With DFT (LDA), we obtain for Al2B4N3Sb3 in Amm2 a density of states within about 0.4 eV of the Fermi level of 0.211 states/eV per atom.

With DFT (PBE), we obtain for Nb3Fe20B6 in Fm-3m a net moment of 1.15 μB per atom.

With DFT (PBE), we obtain for tetragonal lead(II) titanate a volume of 14.1 Å³ per atom. When it is measured, the volume is 12.62 Å³/atom (298 K, diffraction).

With DFT (r2SCAN), we obtain for AgV3Co2O8 in P-1 a net moment of 0.14 μB per atom.

With DFT (PBE), we obtain for a sheet of ZrSnSe4 (on the lattice of VSnSe4) a density of states within about 0.2 eV of the Fermi level of 0.172 states/eV per atom.

Calculations on Mn5Ni4Zn3O16 in P-4m2 with DFT (r2SCAN) yield a net moment of 0.89 μB per atom.

With DFT (PBEsol), we obtain for IrPtGeSi in Pm (+1% biaxial strain in the (010) plane) a density of states within about 0.2 eV of the Fermi level of 0.171 states/eV per atom, an energy relative to the unstrained cell of 2.945 meV/atom and a mean in-plane stress, positive in tension of 2.951 GPa.

Calculations on CdTiH3F3 in Pmmm (+1.2% uniaxial strain along [010]) with DFT (PBEsol) yield a longest distance from Cd to its first shell of neighbours of 1.933 Å and a mean transverse strain of -0.057 %.

Calculations on NiAl2O4 in Fd-3m with DFT (PBEsol) yield a lattice constant a of 8.071 Å, a density of 4.464 g/cm³, a mean distance to the nearest neighbour of 1.917 Å, a shortest distance from O to its first shell of neighbours of 1.913 Å and a longest distance from O to its first shell of neighbours of 1.939 Å. Experimentally, it has a = 8.046 Å (partly inverse spinel, inversion parameter 0.375) and a density of 4.45 g/cm³ (spinel).

Calculations on InBN2 in P3m1 with GW (G0W0 from PBE) yield a calculated band gap of 1.58 eV.

Calculations on 2H-stannic sulfide in P-3m1 (under biaxial strain of -2.4% in the (0001) plane) with PBE+D3 yield an energy relative to the unstrained cell of 13.48 meV/atom and a mean in-plane stress, positive in tension of -3.860 GPa.

With DFT (r2SCAN), we obtain for B19 WIr in Pmma a density of states within about 0.2 eV of the Fermi level of 0.593 states/eV per atom and a mean Fermi velocity of 5.960 10⁵ m/s.